Calculated properties

When NiB [Cmcm] is calculated with r2SCAN, the mean atomic volume is 8 Å^3/atom. In experiments on it, the volume is 8.02 Å³/atom (diffraction).
When NaCl-type strontium telluride (-3% uniaxial strain parallel to [001]) is calculated with PW91, the mean atomic volume is 37 Å^3/atom.
When BeCd2SeTe2 [I-4m2, tetragonal] is calculated with r2SCAN, the mean atomic volume is 29 Å^3/atom.
We ran r2SCAN on antifluorite Li2S [Fm-3m] and found that its mean atomic volume is 15 Å^3/atom. When it is measured, the volume is 15.62 Å³/atom (diffraction).
When rock-salt lithium chloride (at a pressure of 5 GPa) is calculated with PBE+D3, the mean atomic volume is 15 Å^3/atom. As measured, LiCl (Fm-3m) at ambient pressure has a volume of 17.00 Å³/atom (diffraction).
When D022-Ga3Ti (+0.5% equibiaxial strain in (001)) is calculated with LDA, the mean atomic volume is 15 Å^3/atom. In experiments on unstrained Ga3Ti (I4/mmm), the volume is 15.67 Å³/atom (diffraction).
When cristobalite-type boron phosphate (+3% equibiaxial strain in (100)) is calculated with r2SCAN, the mean atomic volume is 11 Å^3/atom. Experimentally, unstrained BPO4 (I-4) has a volume of 10.38 Å³/atom (diffraction).
We ran PBE on tetragonal barium peroxide (+2.4% equibiaxial strain in (001)) and found that its mean atomic volume is 18 Å^3/atom. In experiments on unstrained BaO2 (I4/mmm), the volume is 16.52 Å³/atom (diffraction).
We ran Tersoff (force field) on SiGe [P-6m2, hexagonal] (-2.4% equibiaxial strain in (10-10)) and found that its mean atomic volume is 21 Å^3/atom.
When AlGaP2 [P-4m2, tetragonal] (+2.4% equibiaxial strain in (110)) is calculated with PBEsol, the mean atomic volume is 21 Å^3/atom.
We ran PET-OMat-S (machine-learned potential) on InAl2PAs2 [P3m1] (-1.5% uniaxial strain along [1-100]) and found that its mean atomic volume is 24 Å^3/atom.
When KLaS2 (potassium lanthanum sulfide) [R-3m, rhombohedral] is calculated with PBEsol+D3(BJ), the mean atomic volume is 27 Å^3/atom. As measured, it has a volume of 28.79 Å³/atom (300 K, diffraction).